At the DFT-PBEsol level, CsSc<sub>3</sub>Te<sub>4</sub> (space group P-3m1) shows a surface energy γ of the lowest-energy face in its most stable termination of 0.32 J/m2 and a Φ (lowest-energy face, lowest-energy termination) of 1.63 eV. According to r2SCAN+rVV10, Be<sub>4</sub>Te<sub>5</sub>Zn (space group I-4) has a volume of 23.4 Å^3/atom. At the r2SCAN+U level, As<sub>7</sub>CsCu<sub>4</sub>O<sub>32</sub>SSr<sub>7</sub> (space group Pm) shows a maximum local moment m<sub>max</sub> of 0.71 μ_B, a saturation magnetic polarisation J<sub>s</sub> of 0.00 T and an energy gain of the FM state over the most stable alternative spin configuration of -10.5 meV per magnetic atom. According to DFT-r2SCAN, MgSc2HfSe6 (space group R3) has a volume of 24.1 Å^3/atom. According to DFT-r2SCAN, HfNbO4 (space group P21/c) has an E<sub>f</sub> of -3.28 eV per atom. At the DFT-HSE06 level, Ag<sub>3</sub>F<sub>2</sub> (space group Im-3m) shows a calculated band gap of 0.00 eV. At the DFT-HSE06 level, CoLi<sub>2</sub>N (space group P4/mmm) shows a calculated minimum vertical gap between the valence and conduction bands of 1.94 eV. According to DFT-r2SCAN, Co<sub>12</sub>Fe<sub>2</sub>Mn<sub>5</sub> (space group R3) has a maximum local moment m<sub>max</sub> of 3.35 μ_B, a saturation magnetic polarisation J<sub>s</sub> of 2.31 T, an unsigned degree of spin polarisation at E<sub>F</sub> of 12 % and an energy gain of the FM state over the most stable alternative spin configuration of 75.1 meV per magnetic atom. Experimentally, Fe2P (P-62m) has a saturation moment per atom of 0.98 μB (single crystal, 4.2 K, magnetization along the principal axes). At the DFT-r2SCAN level, diiron phosphide (space group R-3m) shows a net spin moment of 0.00 μ_B/atom. According to G0W0@r2SCAN, Cs2MgZnAs2 (space group P-4m2) has a calculated G0W0 band gap of 1.53 eV. According to r2SCAN+rVV10, Be<sub>2</sub>MgS<sub>2</sub>Se (space group Imm2) has a G of 40 GPa and a Young's modulus E of 103 GPa. At the r2SCANh level, O<sub>24</sub>Sn<sub>7</sub>Sr<sub>8</sub>Te (space group P-1) shows an E<sub>f</sub> of -2.39 eV per atom. At the DFT-r2SCAN level, Ba<sub>4</sub>Nb<sub>6</sub>O<sub>13</sub> (space group I4mm) shows a mass per unit volume of 6.67 g/cm3, a decomposition energy (negative if stable) of 34 meV per atom, a cohesive energy of 6.52 eV per atom and a D(E<sub>F</sub>) of 0.20 per eV per atom. Experiment gives Cu2ZnSiS4 (wurtz-stannite, Pmn21) a band gap of 2.99 eV (indirect, E perpendicular to c, extrapolated to 0 K). At the DFT-r2SCAN level, kesterite copper zinc silicon sulfide shows a calculated band gap of 2.06 eV. At the r2SCAN+rVV10 level, interstitial H in BiIn4Te3 (space group R-3m) (remark: in a cell of 24 atoms) shows a binding energy of an extra hydrogen atom to the host lattice of -0.83 eV and a relaxation volume Ω<sub>rel</sub> of an interstitial hydrogen atom of 12.2 Å^3. According to the study of a defect in HSE06 (on r2SCAN's structures), a nitrogen vacancy in Al<sub>8</sub>GaN<sub>9</sub> (space group P3m1) has a donor level below the CBM (HSE06) of 1.53 eV, an acceptor transition level of the defect above the valence band maximum (HSE06) of 4.00 eV and a depth of the deepest anion vacancy level from the nearest band edge (HSE06) of 1.53 eV. According to r2SCAN, against HSE06's band edges, a substitutional germanium impurity at the arsenic site in AlAs<sub>2</sub>CsSe<sub>5</sub> (space group P1) has an acceptor level above the VBM of 1.31 eV and a min(E<sub>T</sub> − E<sub>V</sub>, E<sub>C</sub> − E<sub>T</sub>) for the deepest defect level of 1.23 eV. According to HSEsol, spinel cadmium thioaluminate has a net spin moment of 0.00 μ_B/atom. According to DFT-r2SCAN, Ge<sub>2</sub>LaNi<sub>9</sub> (space group I4<sub>1</sub>/amd) has a G of 71 GPa and a Young's modulus E of 186 GPa. According to G0W0@r2SCAN, O<sub>8</sub>ReVZn<sub>2</sub> (space group C2) has a smallest vertical quasi-particle gap at the G₀W₀ level with an r²SCAN reference of 5.32 eV and an energy difference between the lowest direct and fundamental quasiparticle gaps (G₀W₀, r²SCAN starting point) of 0.09 eV. According to DFT-HSE06, AlCaTbTe<sub>4</sub> (space group Pnma) (remark: 4f levels left out) has a calculated minimum vertical gap between the valence and conduction bands of 2.16 eV and a calculated band-gap energy (incl. SOC) of 1.82 eV. At the DFT-r2SCAN level, AlFeMn<sub>2</sub>Zr<sub>2</sub> (space group Cmcm) shows a mass per unit volume of 6.31 g/cm3, a decomposition energy (negative if stable) of 51 meV per atom, a cohesive energy of 4.61 eV per atom and a D(E<sub>F</sub>) of 0.81 per eV per atom. At the r2SCAN+rVV10 level, Cl<sub>2</sub>FNi<sub>2</sub>O<sub>4</sub>ScSr<sub>2</sub> (space group Cmcm) shows a smallest energy separation to the next band among states near the valence band maximum of 0.12 eV, a minimum eigenvalue of the hole effective-mass tensor of 0.95 mₑ, a magnitude of the exchange splitting of the valence band edge of 0.00 eV and an energy separation between the highest and second-highest valence bands at the VBM k-point of 0.20 eV. According to DFT-r2SCAN, B<sub>2</sub>FeNb<sub>2</sub> (space group P4/mbm) has a net spin moment of 0.00 μ_B/atom. At the r2SCAN+rVV10 level, the (11-22) surface of Rb2Na (space group P63/mmc) (remark: perhaps lowered by a distortion) shows a surface energy per unit area of 0.10 J/m2. At the r2SCAN+rVV10 level, Li4Sb (space group I4/m) shows an E<sub>f</sub> of -0.49 eV per atom. According to DFT-HSE06, F<sub>10</sub>K<sub>12</sub>SiTe<sub>3</sub> (space group Cmmm) has a net spin moment of 0.00 μ_B/atom. At the DFT-r2SCAN level, Cu<sub>2</sub>Ni<sub>3</sub>Pt<sub>13</sub> (space group P31m) shows a volume of 14.3 Å^3/atom. According to r2SCAN+rVV10, Cs2Hg3Te4 (space group Ibam) has a mass per unit volume of 6.67 g/cm3, a decomposition energy (negative if stable) of -15 meV per atom and a cohesive energy of 2.16 eV per atom. At the DFT-r2SCAN level, a neutral oxygen vacancy in pyrochlore iridate Nd<sub>2</sub>Ir<sub>2</sub>O<sub>7</sub> (under oxygen-rich conditions) shows a defect formation energy of 4.17 eV. According to DFT-r2SCAN, As<sub>3</sub>TeY<sub>4</sub> (space group Pm-3m) has a bulk modulus K of 79 GPa. According to DFT-r2SCAN, Al<sub>17</sub>H<sub>3</sub>P<sub>18</sub> (space group Cm) has a G of 45 GPa and a Young's modulus E of 114 GPa.